Computed values

Pb₄SnSeTe₄ (I4/mmm)
functional: GFN1-xTB (tight binding)
lowest optical phonon at the zone centre (negative if imaginary): -69.11 cm⁻¹

Cu₄AlInS₆ (Cm)
functional: HISS
density of states within about 0.4 eV of the Fermi level: 0.377 states/eV per atom

NiAs-type baria, -3% biaxial strain in the (10-10) plane
functional: LDA
remark: doubtful
hole mass (harmonic mean over directions): 0.833 m_e

RbAsCl4 (C2)
functional: PBEsol
remark: doubtful
hole mass (harmonic mean over directions): 5.283 m_e

WIr₂Co (Ama2)
functional: r2SCAN
magnetic moment: 0.3 μB per atom

hcp elemental tantalum (P6₃/mmc)
functional: LDA
volume: 18 Å³ per atom
expt.: Ta (P-421m): volume = 18.41 Å³/atom (diffraction)

Hg₃BiI₃ (Pm)
functional: HSE12
remark: doubtful: the gap is so narrow that the bands may be inverted
electron effective mass: 0.04 electron masses

Pb₂SnI₆ (R3̄m)
functional: PBE0
calculated band gap: 3.3 eV

HfPtS₄ (P1), at 6 GPa
functional: rev-vdW-DF2
volume: 18 Å³ per atom

PdNiSn2 (P4mm)
functional: PET-OMat-S (machine-learned potential)
volume: 18 Å³ per atom

ZrTaN₂ (Pmma)
functional: HSE06
calculated band gap: 0.0 eV

NiTaF6 (P4/mmm), P4/mmm order with 67% unlike pairs
functional: r2SCAN
density of states within about 0.4 eV of the Fermi level: 0.338 states/eV per atom
spin polarisation near the Fermi level: -2.14 %
largest spin moment on one atom: 1.759 μB

BaSnHf2O6 (Pmm2)
functional: LDA
calculated band gap: 3.2 eV

Zr₂O (P3̄m1)
functional: PBEsol
volume: 16 Å³ per atom

wurtzite cadmium(II) telluride (P6₃mc), -1.6% biaxial strain in the (10-10) plane
functional: B3LYP
calculated smallest direct gap: 1.689 eV
expt.: CdTe (P63mc): band gap = 1.47 eV (film, UV-Vis absorption)

Mg₂CuAlTe₄ (I4̄2m)
functional: LDA (VWN)
calculated smallest direct gap: 1.318 eV

Mg₂NiSe₄ (Imma)
functional: BEEF-vdW
density of states within about 0.4 eV of the Fermi level: 0.548 states/eV per atom

RuPtCuAl (F4̄3m)
functional: HSE06
remark: doubtful
magnetic moment: 0.5 μB per atom

NaCaTlSn (F4̄3m)
functional: PBEsol
lowest optical phonon at the zone centre (negative if imaginary): 47.93 cm⁻¹

yttrium monoselenide (Pm3̄m)
functional: optB86b-vdW
remark: without LO-TO splitting
highest zone-center phonon: 141 cm⁻¹

Rb₂CuNiF₆ (Fm3̄m)
functional: PBEsol
density of states within about 0.2 eV of the Fermi level: 0.206 states/eV per atom
spin polarisation near the Fermi level: 98.11 %
largest spin moment on one atom: 1.293 μB

Ta₃Co₄Ge₂Si₂ (Immm)
functional: PBEsol
elastic Debye temperature: 459.4 K

P4SO7 (P-1)
functional: HSE06+D3
volume: 16 Å³ per atom

CsErS₂ (R3̄m)
functional: HSE06
largest spin moment on one atom: 2.998 μB

CsVCl6 (F-43m)
functional: LDA+SOC
electron effective mass: 1.44 electron masses

elemental sulfur (C2/c)
functional: HSE06+D3
shortest distance from S to its first shell of neighbours: 2.021 Å
longest distance from S to its first shell of neighbours: 2.054 Å

InAlPSb (Pmc2₁)
functional: MS2
remark: doubtful
electron effective mass: 0.28 electron masses

C₇H₃ClN₂O₂ (P1̄), +0.75% biaxial strain in the (001) plane
functional: LDA
calculated smallest direct gap: 2.592 eV

Lu₂SeO₅ (Aem2)
functional: r2SCAN+rVV10
electron effective mass: 1.62 electron masses

Cd₃HgSSe₃ (P3m1)
functional: HLE17
hole mass (harmonic mean over directions): 0.332 m_e

GaAl₅B₂N₈ (P3m1)
functional: WC
remark: doubtful: it includes the strain energy of another functional's geometry
formation energy: -1.3 eV per atom

TaNiPd (Pmmn)
functional: WC
density of states within about 0.4 eV of the Fermi level: 0.536 states/eV per atom